1. MgAu2F8 [C2/m]: BEEF-vdW ΔE_f -1.81 eV/atom
2. Sr2TlInBr2Cl4 [P1]: DFT (LDA) (remark: doubtful: it includes the strain energy of another functional's geometry) ΔE_f -1.88 eV/atom
3. LaRhSi [P4/nmm]: optPBE-vdW ΔE_f -0.90 eV/atom
4. CsGaTe2 [C2]: DFT-PBEsol (remark: without LO-TO splitting) highest phonon wavenumber at q = 0 (without LO–TO splitting) 238 cm-1
5. TiMo5 [Cmmm]: DFT-HSE06 DOS within ~0.2 eV of E_F 0.407 states/eV per atom
6. Mn3Sn [Fm-3m]: DFT-r2SCAN (remark: not the ground state) DOS within ~0.2 eV of E_F 0.794 states/eV per atom, average band velocity magnitude at E_F 3.790 10⁵ m/s, spin polarization ratio near the Fermi energy -56.12 %, highest spin moment of any atom 3.975 μ_B [experimental value: Mn3Sn (P63/mmc): ordered moment = 2.54 μB (single crystal, for Mn, single-crystal neutron diffraction at 300 K)]
7. In3Ge2Bi2 [C2/m]: DFT (LDA) average volume per atom 26.5 A^3/atom
8. SrZrP2O8 [C2/m]: SevenNet-l3i5 (machine-learned potential) (remark: without LO-TO splitting) highest phonon wavenumber at q = 0 (without LO–TO splitting) 1143 cm-1
9. TiAgAl2 [P-6m2]: BEEF-vdW (remark: without LO-TO splitting) highest phonon wavenumber at q = 0 (without LO–TO splitting) 324 cm-1
10. Cu [Fm-3m], -2% uniaxial strain along [001]: DFT-HSE06 DOS within ~0.2 eV of E_F 0.223 states/eV per atom, average band velocity magnitude at E_F 14.54 10⁵ m/s
11. LaIr2 [Fd-3m]: DFT-PBEsol DOS within ~0.2 eV of E_F 0.578 states/eV per atom
12. Sr2CuZn [R3m], uniaxially strained by +2.4% along [11-20]: PET-MAD-S 1.6 (machine-learned potential) minimum optical phonon frequency ω_min at the Γ point (imaginary modes negative) 69.29 cm-1
13. orthorhombic Sb2Se3 [Pnma], -1% biaxial strain in the (010) plane: PBEsol+D3(BJ) calculated direct gap E_g,dir 0.857 eV [experimental value: unstrained Sb2Se3 (Pnma): smallest direct gap = 1.22 eV]
14. Zr4CN3 [Cmmm]: DFT-PBEsol DOS within ~0.2 eV of E_F 0.296 states/eV per atom
15. TiNi2 [Fd-3m], -1.6% uniaxial strain along [001]: PET-OMAD-S (machine-learned potential) (remark: without LO-TO splitting) highest phonon wavenumber at q = 0 (without LO–TO splitting) 421 cm-1
16. RuCu3Al4 [P4/mmm]: DFT-HSE06 average volume per atom 13.3 A^3/atom
17. wurtzite AlP [P63mc], +1.6% biaxial strain in the (0001) plane, other dimensions held: PET-OMat-S (machine-learned potential) energy relative to the unstrained structure 6.690 meV per atom, half-trace of the in-plane stress tensor (compression negative) 3.087 GPa
18. NbTa2C2 [R-3m]: PET-OMAD-S (machine-learned potential) elastic constant C44 125.0 GPa, VRH Poisson's ratio 0.281, polycrystalline longitudinal sound velocity 5.683 km/s, shear sound speed (polycrystalline) 3.135 km/s, Debye temperature from elastic constants 447.0 K
19. In2GaAl2N5 [Cm]: evGW@r²SCAN calculated band gap 2.52 eV
20. Mg2Zn4Se4STe [P1]: DFT-HSE06 B_0 56 GPa
21. Cd3Zn4S6Se [R3m]: PET-MAD-S 1.6 (machine-learned potential) polycrystalline shear modulus in the Voigt-Reuss-Hill approximation 22.89 GPa, Hill Young's modulus E_H 61.35 GPa, elastic constant C11 97.97 GPa, elastic constant C12 45.61 GPa, elastic constant C13 43.31 GPa, elastic constant C33 117.4 GPa
22. L12 zirconium trialuminide: DFT-HSE06 calculated band gap 0.00 eV [experimental value: ZrAl3 (tetragonal, I4/mmm): band gap = 0 eV (a metal, no gap)]
23. Ta2CrCo [Fm-3m], lattice parameters set to Ta2CrRu values: DFT-r2SCAN (remark: without LO-TO splitting) highest phonon wavenumber at q = 0 (without LO–TO splitting) 254 cm-1
24. PbSi5C6 [C222]: r²SCAN+rVV10 directional harmonic mean hole mass ⟨1/m_h*⟩⁻¹ 0.486 m_e